Calculated properties

## tetragonal germanium diselenide (GeSe₂) (P4₁2₁2, No. 92)
GGA-PBEsol results
calculated band gap: 0.9 eV
experimental value: GeSe2 (amorphous): optical gap = 2.25 eV

## rhombohedral H₆VO₃F₃ (R3m, No. 160), at a pressure of 1.5 GPa
HSE results
calculated band gap: 3.5 eV

## orthorhombic BaZnCdGa₂ (Imm2, No. 44)
HSE results
calculated band gap: 0.0 eV

## ilmenite zinc metastannate, applied [11-20]–[0001] shear of +0.75%
HSE results
calculated band gap: 3.3 eV
experimental value: unstrained ZnSnO3 (R-3): optical gap = 3.7 eV (at an unstated temperature, by optical absorption)

## tetragonal La₃Mg₄Lu (P4/mmm, No. 123)
DFT-LDA results
calculated band gap: 0.0 eV

## trigonal HfMn₃Zn₈ (P3m1, No. 156)
r²SCAN results
calculated band gap: 0.0 eV

## monoclinic Nb₂W₂CN₂ (C2, No. 5), C2-type ordering
HSEsol results
calculated band gap: 0.0 eV

## orthorhombic In₂Al₂NAs₃ (Amm2, No. 38), applied [100]–[001] shear of +2.25%
r²SCAN results
calculated band gap: 0.0 eV